Computed values

Compound	Symmetry	Case	observed	Functional	Remark	Result
Ba2In2Se5	Pbca	-	-	DFT-PBEsol	-	formation energy -1.3 eV/atom
Heusler Co2FeGe	Fm-3m	-	formation enthalpy = -46 kJ/mol (give or take 0.022, at 298 K, by direct synthesis calorimetry)	optB88-vdW	-	formation energy -0.1 eV/atom
beta-sodium tetrahydridoborate	P42/nmc	-	-	r²SCAN+D3	in the model cell's axes, which needn't be the real crystal's	elastic constant C11 49.5 GPa; elastic constant C12 9.2 GPa; elastic constant C13 11.8 GPa; elastic constant C33 55.2 GPa; elastic constant C44 10.3 GPa; elastic constant C66 11.5 GPa
rhombohedral elemental sulfur	R-3	-	a = 10.9, c = 4.27 Å (rhombohedral)	optB86b-vdW	-	lattice constant a 10.639 Å; lattice constant c 4.180 Å
montebrasite (LiAl(PO4)(OH))	-	-	-	HSEsol	-	calculated band gap 8.0 eV
sodium wolframate	Fd-3m	-	a = 9.122 Å (cubic spinel, ceramic, 300 K, powder XRD)	revPBE+D3	-	lattice constant a 9.149 Å
fluorite-type strontium dichloride	-	-	shear modulus = 14.69 GPa (fluorite, 300 K, Hill average from single-crystal constants, resonance), Poisson's ratio = 0.313 (fluorite, single crystal, 300 K, isotropic Hill average from single-crystal elastic constants, ultrasonic pulse), C11 = 70.2 GPa, C12 = 17.3 GPa (195 K, ultrasonic pulse echo)	r²SCAN+rVV10	-	isotropic shear modulus 15.7 GPa; isotropic Young's modulus 41.7 GPa; isotropic Poisson's ratio 0.326; elastic constant C11 77.4 GPa; elastic constant C12 21.1 GPa; elastic constant C13 21.1 GPa
cementite (Fe3C)	Pnma	-	volume = 9.67 Å³/atom (80 K, diffraction)	RPBE	-	volume 10 Å³/atom
zircon-type holmium(III) phosphate	-	-	bulk modulus = 152 GPa (zircon, single crystal, 300 K, high-pressure single-crystal XRD)	r²SCAN0	-	bulk modulus 166 GPa
half-Heusler TiPtSn	F-43m	-	-	hybrid DFT (HSE06)	-	calculated least direct gap 2.21 eV
argyrodite-type Ag7AsS6	-	-	a = 10.475 Å (diffraction)	RPBE	-	lattice constant a 10.902 Å
Li2In2GeS6	Cc	using the r²SCAN-relaxed structure	band gap = 3.45 eV (powder)	hybrid DFT (HSE06)	-	calculated least direct gap 3.13 eV